CdI2-type cobalt(II) bromide (ferromagnetic) was studied in LDA (VWN), where its maximum local spin moment equals 2.392 μ_B. As measured, CoBr2 (P-3m1) has an ordered moment of 2.8 μB (for Co, neutron diffraction).

tetragonal Pb2SnGeF8 (space group P4mm) was studied in r2SCAN+rVV10, where its crystal density equals 6.969 g/cm3, its ⟨dNN⟩ equals 2.224 Å, its cell parameter a equals 4.200 Å, its lattice parameter c equals 10.23 Å and its mean bond length between the Pb site and its 13 nearest neighbours equals 2.809 Å.

Within GGA-PBEsol, monoclinic Ag2Sb2S3Te3 (space group Cm) (remark: doubtful: it includes the strain energy of another functional's geometry) is found to have a heat of formation of 0.02 eV/atom.

vacancy-ordered double perovskite cesium hexachlorotungstate(IV) (space group Fm-3m) was studied in AM05, where its calculated bandgap energy equals 0.00 eV.

Within MEAM (force field), orthorhombic MnCoNi2 (space group Pmmm) ((001) in-plane biaxial strain of -2.4%) (remark: not the ground state) is found to have a cell volume per atom of 11.0 Å^3/atom.

tetragonal Sr2AlTaO6 (strontium aluminum tantalate) (space group P4/mmm) was studied in HSE06@PBE, where its calculated direct gap Eg,dir equals 3.593 eV.

monoclinic Ir2PtPdSi4 (space group Pm) was studied in LAK, where its N(E) within ~0.2 eV of EF equals 0.158 states/eV per atom.

cubic LaPbAlTiO6 (space group F-43m) was studied in GGA-PBEsol (remark: doubtful: it includes the strain energy of another functional's geometry), where its heat of formation equals -2.83 eV/atom.

orthorhombic ordered Sn0.125Si0.875 (space group Pmm2) was studied in GFN1-xTB (tight binding), where its cell volume per atom equals 22.9 Å^3/atom.

Within PBE+D3(BJ), Pt2SSe3 (space group P1) is found to have a N(E) within ~0.4 eV of EF of 0.229 states/eV per atom and an energy difference ΔE with respect to the Pm ordered configuration of 0.420 meV/atom.

Within GGA-PBE, wurtzite magnesium oxide (space group P63mc) ((10-10) in-plane biaxial strain of -1%) is found to have a static dielectric constant of 6.0. When unstrained MgO (Fm-3m) is measured, the static permittivity is 9.7 (298 K).

Within WC, Sr2PdTeO6 (space group I4/m) (on the lattice of Sr2NiTeO6) is found to have a N(E) within ~0.2 eV of EF of 0.220 states/eV per atom.

NiAs-type MoN (space group P63/mmc) (+1.5% biaxial strain in the (0001) plane) was studied in LDA (VWN), where its N(E) within ~0.2 eV of EF equals 0.491 states/eV per atom and its avg. Fermi velocity vF equals 6.707 10⁵ m/s.

Within LDA, trigonal InGaNAs (space group P3m1) is found to have a cell volume per atom of 18.6 Å^3/atom.

wurtzite magnesium selenide was studied in LDA, where its calculated bandgap energy equals 2.40 eV. Experiment gives MgSe (zinc blende, F-43m) a band gap of 4.05 eV (300 K).

MnB (space group Cmcm) was studied in GGA-PBEsol, where its Fermi-level density of states equals 0.493 states/eV per atom, its avg. Fermi velocity vF equals 3.140 10⁵ m/s, its spin polarization near EF equals 4.95 % and its maximum local spin moment equals 1.809 μ_B.

Within EAM (force field), orthorhombic FeCoPtNi (space group Pmmm) (uniaxial strain ε = +2% along [010]) is found to have a cell volume per atom of 11.8 Å^3/atom.

Zn4S3Te (space group Cm) (at 2 GPa) was studied in GGA-PBE (remark: doubtful), where its directionally averaged hole effective mass (harmonic mean) equals 0.337 m_e.

Pb2HfNbO6 (space group P4/mmm) (-1.2% biaxial strain in the (110) plane) was studied in GGA-PBEsol, where its N(E) within ~0.2 eV of EF equals 0.425 states/eV per atom, its strain energy per atom equals 5.100 meV/atom and its average of the two in-plane principal stresses (tension taken as positive) equals -4.823 GPa.

Within GGA-PBEsol, trigonal SiSe2 (silicon diselenide) (space group P3121) is found to have a lowest zone-center optical phonon frequency (negative if imaginary) of 32.40 1/cm.

orthorhombic ThAl (space group Cmcm) (uniaxial strain ε = +3.6% along [100]) was studied in GGA-PBEsol (remark: without LO-TO splitting), where its highest-frequency Γ mode without LO–TO splitting equals 346 1/cm.

Within PET-OMat-S (machine-learned potential), tetragonal PbSi6C7 (space group I-4m2) is found to have a cell volume per atom of 11.4 Å^3/atom.

Within PBEsol0, TiAsCl (space group P3m1) (-0.5% biaxial strain in the (0001) plane) is found to have a calculated direct gap Eg,dir of 2.194 eV.

B2 CoAl (space group Pm-3m) (+0.5% biaxial strain in the (110) plane) was studied in EAM (force field), where its lowest zone-center optical phonon frequency (negative if imaginary) equals 358.6 1/cm.

1T-SnSe2 (space group P-3m1) (-1% biaxial strain in the (0001) plane) was studied in PET-OMat-S+D3(BJ) (machine-learned potential) (remark: without LO-TO splitting), where its highest-frequency Γ mode without LO–TO splitting equals 251 1/cm.

Ba2ZrSnO6 (space group Fm-3m) was studied in GGA-PBE, where its cell parameter a equals 8.417 Å, its crystal density equals 6.466 g/cm3, its ⟨dNN⟩ equals 2.277 Å, its shortest Zr–neighbor distance in the first coordination shell equals 2.108 Å and its longest Zr–neighbour distance in the first coordination sphere equals 2.108 Å.

CuP2SbSe6 (space group P-31c) (-0.8% biaxial strain in the (11-20) plane) was studied in GLLB-SC, where its calculated direct gap Eg,dir equals 1.472 eV.

monoclinic TaPtTe4 (space group C2/m) was studied in PBE+D3(BJ), where its cell volume per atom equals 26.1 Å^3/atom.

Within GGA-PBE, Ag2Cu3InSn2 (space group Pm) (+2% uniaxial strain along [010], other dimensions held) is found to have a N(E) within ~0.2 eV of EF of 0.321 states/eV per atom, a strain energy per atom of 2.146 meV/atom and a uniaxial stress σ (positive in tension) of 1.919 GPa.

monoclinic ordered InAs0.8Sb0.2 (space group Cm) was studied in GFN1-xTB (tight binding), where its cell volume per atom equals 29.3 Å^3/atom.

Within GGA-PBE, NaSc2NbO6 (space group P4mm) is found to have a calculated direct gap Eg,dir of 2.008 eV.

cubic W3Al (space group Pm-3n) was studied in GGA-PBE, where its νH equals 0.265, its aggregate compressional wave velocity VP equals 5.377 km s⁻¹, its vt (polycrystal) equals 3.041 km s⁻¹ and its ΘD (elastic) equals 401.9 K.